{"formula": "AlB3N4", "sg": "P-4m2", "case": "+1.2% biaxial strain in the (001) plane", "xc": "r²SCAN+D3(BJ)", "computed energy gap [eV]": 3.94}
{"formula": "hexagonal tungstic oxide", "sg": "P6/mmm", "experiment": "WO3 (hexagonal, P6/mmm): band gap 2.74 eV (nanostructure, UV-vis diffuse reflectance)", "xc": "HSE12s+SOC", "computed energy gap [eV]": 1.91}
{"formula": "AgBa2As", "sg": "Fm-3m", "case": "on the lattice of Sr2AgAs", "xc": "WC", "remark": "doubtful: the gap is so narrow that the bands may be crossed or inverted", "computed energy gap [eV]": 0.12}
{"formula": "Al2B2SbAs3", "sg": "Cm", "xc": "r²SCAN+D4", "computed energy gap [eV]": 0.00}
{"formula": "ordered Mg0.5Hg0.5SnSe2", "sg": "P2/m", "xc": "r2SCAN", "computed energy gap [eV]": 0.00}
{"formula": "BeCd3S4", "sg": "I-42m", "xc": "HSE06", "computed energy gap [eV]": 2.74}
{"formula": "BaTeSe2", "sg": "P4mm", "case": "+2% biaxial strain in the (001) plane", "xc": "HSE06", "computed energy gap [eV]": 0.00}
{"formula": "ordered LiIn0.5Ga0.5Te2", "sg": "I-4", "xc": "PBEsol", "computed energy gap [eV]": 1.61}
{"formula": "CuAlI4", "sg": "I-4", "xc": "DD-RSH-CAM", "computed energy gap [eV]": 5.12}
{"formula": "ordered In0.875Al0.125P", "sg": "F-43m", "case": "on the lattice of In7AlAs8", "xc": "HSE06", "computed energy gap [eV]": 1.05}
{"formula": "rhombohedral yttrium oxide chloride", "xc": "r²SCAN+D3(BJ)", "computed energy gap [eV]": 4.79}
{"formula": "zirconium disulphide", "sg": "Pbca", "experiment": "ZrS2 (C6, P-3m1): band gap 1.68 eV (indirect)", "xc": "r²SCAN+D3(BJ)-ATM", "computed energy gap [eV]": 1.32}
{"formula": "HgBaAsH", "sg": "P4/nmm", "case": "-0.5% biaxial strain in the (001) plane", "xc": "HSE03", "remark": "doubtful: it relaxed to a cell whose proportions differ from the given one's by over 8%", "computed energy gap [eV]": 0.00}
{"formula": "CdZnLa3", "sg": "Cmcm", "xc": "HISS", "computed energy gap [eV]": 0.00}
{"formula": "Zn3CaSeTe3", "sg": "R3m", "case": "-1.6% biaxial strain in the (0001) plane", "xc": "PBEsol+D3(BJ)", "computed energy gap [eV]": 1.24}
{"formula": "ordered HgSe0.8Te0.2", "sg": "R3m", "case": "on the lattice of Cd5Se4Te", "xc": "HSE06", "computed energy gap [eV]": 0.00}
{"formula": "ZnPdLaCa", "sg": "F-43m", "xc": "PBEsol", "computed energy gap [eV]": 0.00}
{"formula": "Mg3Zn4S5Se2", "sg": "R3m", "xc": "r2SCAN", "computed energy gap [eV]": 2.45}
{"formula": "InGeGaTe3", "sg": "P3m1", "xc": "HSE06", "computed energy gap [eV]": 0.00}
{"formula": "manganese fluorotitanate", "sg": "Fm-3m", "xc": "DD-r²SCANH", "computed energy gap [eV]": 6.72}
{"formula": "Sr4ZnIn", "sg": "P4/mmm", "case": "+2.4% uniaxial strain along [001]", "xc": "HSE06", "computed energy gap [eV]": 0.00}
{"formula": "AlPbO3", "sg": "P-31m", "case": "+1% uniaxial strain along [11-20], other dimensions held", "xc": "HSE12", "computed energy gap [eV]": 1.73}
{"formula": "Ta2Se", "sg": "P4/nmm", "case": "+2% biaxial strain in the (001) plane", "experiment": "unstrained Ta2Se (P4/nmm): band gap 0 eV (a metal, no gap)", "xc": "HISS", "computed energy gap [eV]": 0.00}
{"formula": "NiRhMg4", "sg": "I422", "xc": "HSE06", "computed energy gap [eV]": 0.00}